[DFT-r2SCAN] Ti2GaN [P63/mmc]: elastic shear modulus = 120 GPa, Young modulus = 292 GPa, Poisson's ratio σ = 0.22, mass per unit volume = 5.78 g/cm³, incompressibility K = 171 GPa, universal elastic anisotropy (A_U) = 0.05 [experiment: density 5.75 g/cm³ (theoretical density from lattice parameters), bulk modulus 189 GPa (powder, synchrotron XRD in a diamond anvil cell to 50 GPa)]
[r2SCAN+rVV10] In2I2Br [P1]: ΔE_hull = 73 meV per atom, cohesive energy of the solid = 2.53 eV/atom, mass per unit volume = 4.66 g/cm³, ΔH_f (incl. SOC) = -0.581 eV/atom